Within r²SCAN, Cu₂CaO₄ (P4₂/mmc, no. 131) is found to have a bulk modulus of 76 GPa. Nb₂₀AlGdLi₂O₃₂ (P1, no. 1) was studied in r²SCAN, where its density equals 5.76 g/cm³, its energy above competing phases equals 123 meV/atom and its cohesive energy equals 6.62 eV/atom. Within r2SCAN+U+rVV10, copper(II) dichromate (P2₁, no. 4) is found to have a density of 3.24 g/cm³ and an energy above competing phases of 61 meV/atom. Within PET-MAD, the (1 1 0) surface plane of ZrYCN (P4/mmm, no. 123) is found to have an adsorption energy of whole NH3 by a learned potential, which relaxed the structures of -0.76 eV. In experiments on V2O5 (Pmmn), the volume is 12.80 Å³/atom (292 K, diffraction). vanadia (Fdd2, no. 43) was studied in r2SCAN+U, where its volume equals 18.2 Å³/atom. InZnPdRh (F4̄3m, no. 216) was studied in r2SCAN+rVV10, where its volume equals 15.1 Å³/atom. Within r²SCAN, the (10-2) surface of ZnGaF5 (C2/c) is found to have a surface energy of 0.49 J/m2. Co₃₁CrSi₁₅B (Pm, no. 6) was studied in r²SCAN, where its energy of formation equals -0.27 eV/atom. Within r²SCAN, Sn₂IrSi (P2₁/c, no. 14) is found to have a density of 9.32 g/cm³, an energy above competing phases of 160 meV/atom, a cohesive energy of 4.79 eV/atom and a states at Fermi level of 0.32 per eV per atom. Within r²SCAN, Co3SeS5 (P21) is found to have a density of 5.27 g/cm³, an energy above competing phases of 17 meV/atom, a cohesive energy of 3.92 eV/atom and a states at Fermi level of 0.28 per eV per atom. InCd₂SbO₆ (R3, no. 146) was studied in r²SCAN, where its volume equals 13.0 Å³/atom. Within r²SCAN, Zr₅Al₆Nd₂₃N₂₄ (P3̄m1, no. 164) is found to have a density of 7.13 g/cm³, an energy above competing phases of 57 meV/atom and a states at Fermi level of 0.22 per eV per atom. Hf₄Y₄N₉ (Immm, no. 71) was studied in r²SCAN, where its volume equals 13.9 Å³/atom. Within r²SCAN, CsYCu2OI4 (C2/m) is found to have a net moment of 0.00 μB/atom. Within r2SCAN+rVV10, In₂₆MoP₂₇ (F4̄3m, no. 216) is found to have a net moment of 0.06 μB/atom. Within PBEsol, NaLiHfZr3N6 (P3112) is found to have a binding energy of a hydrogen-like donor of 0.2 meV, an orbital radius of a hydrogen-like donor of 202.3 Å and a static permittivity that screens a point charge of 168.6. Within r2SCAN+rVV10, W₂Te₃Se (Pmn2₁, no. 31) is found to have a volume of 25.2 Å³/atom. Within r2SCAN+rVV10, B₂As₃S₂ (P3, no. 143) is found to have an energy of formation of -0.27 eV/atom. Within r²SCAN, the (1 1 0) surface plane of titanium disilicide (I4/mmm, no. 139) is found to have an adsorption energy of whole H2 in r2SCAN of -0.40 eV. Zr3TiSb5 (P63/mcm) was studied in r²SCAN, where its volume equals 22.6 Å³/atom. Within PBEsol, Zn₃Pd₄Si (P4/mmm, no. 123) is found to have a calculated band gap of 0.00 eV. Ti2WSi6 (P6222) was studied in r²SCAN, where its density equals 6.05 g/cm³, its energy above competing phases equals -3 meV/atom, its cohesive energy equals 5.51 eV/atom and its states at Fermi level equals 0.24 per eV per atom. Bi₂Te₃O₁₂ (C2/c, no. 15) was studied in r²SCAN, where its density equals 7.19 g/cm³, its energy above competing phases equals -12 meV/atom and its cohesive energy equals 3.79 eV/atom. Ti4Ir2N3 (P-3m1) was studied in r²SCAN, where its density equals 10.08 g/cm³, its energy above competing phases equals 125 meV/atom, its cohesive energy equals 6.72 eV/atom and its states at Fermi level equals 0.41 per eV per atom.